| compound | space group | theory | remark | bulk elastic modulus [GPa] | observed |
|---|---|---|---|---|---|
| strontium orthosilicate | #11 | GGA-PBEsol | - | 66 | - |
| InAl2Ga3Te3Se3 | #8 | PET-OMAD-S+D3(BJ) (machine-learned potential) | - | 31 | - |
| MoNb2W5 | #63 | PET-OMat-S (machine-learned potential) | - | 258 | - |
| Hf2TiMo9 | Immm | GGA-PBEsol | - | 226 | - |
| Ca4HfNb3N8 | R-3m | HSE06 | - | 203 | - |
| Co4Pd3 | #156 | GGA-PBEsol | - | 217 | - |
| Ba2Au2SnAs | #187 | MACE-MPA-0 (machine-learned potential) | - | 41 | - |
| ZrTiNi2Ge2 | R3m | GGA-PBEsol | - | 155 | - |
| Fe3Pt6Mn2Ni | #12 | GGA-PBEsol | not the ground state | 215 | - |
| La4Ni3PdZn2 | Cm | r²SCAN | - | 76 | - |
| Sr5O4 | #87 | SevenNet-0 (machine-learned potential) | - | 55 | - |
| CaGa2SnO6 | #148 | GGA-PBEsol | - | 114 | - |
| BaSr4O5 | C2/m | rigid-ion Morse (force field) | - | 71 | - |
| Au4In3SbO8 | #166 | SevenNet-0 (machine-learned potential) | - | 103 | - |
| Cu3AgHf2P4 | #8 | PET-OMat-S (machine-learned potential) | - | 123 | - |
| CaYPd4Al2 | #187 | SevenNet-0 (machine-learned potential) | - | 84 | - |
| SrScPd2Al | #119 | MACE-MPA-0 (machine-learned potential) | - | 58 | - |
| PdAgZn2 | #225 | GGA-PBEsol | - | 141 | - |
| NbAu4 | #139 | PET-OMat-S (machine-learned potential) | - | 143 | - |
| SrAu3 | #166 | GGA-PBEsol | - | 61 | - |
| yttrium(III) selenide | #15 | GGA-PBEsol | - | 48 | - |
| Y3ZnAg2 | #164 | PET-OMAD-S (machine-learned potential) | - | 67 | - |
| chalcopyrite copper indium sulfide | #122 | LDA | - | 82 | bulk modulus = 75 GPa |
| strontium trisulfide | #113 | PET-MAD-S 1.6 (machine-learned potential) | - | 43 | - |
| NaAg5As2S8 | Pm | PET-OMAD-S (machine-learned potential) | - | 47 | - |
| Ca2CdBi2 | #36 | GGA-PBEsol | - | 35 | - |
| Ba3Au2In7 | #166 | SevenNet-0 (machine-learned potential) | - | 35 | - |
| TiNbAl3Pt3 | #25 | GGA-PBEsol | - | 176 | - |
| Mn2Fe | #15 | MEAM (force field) | - | 143 | - |
| CuAl2-type CuIn2 | I4/mcm | r²SCAN | - | 74 | - |
| TiRhZn | Cmcm | PET-OMat-S (machine-learned potential) | - | 151 | - |
| MgRuGa2 | #14 | PET-OMat-S (machine-learned potential) | - | 93 | - |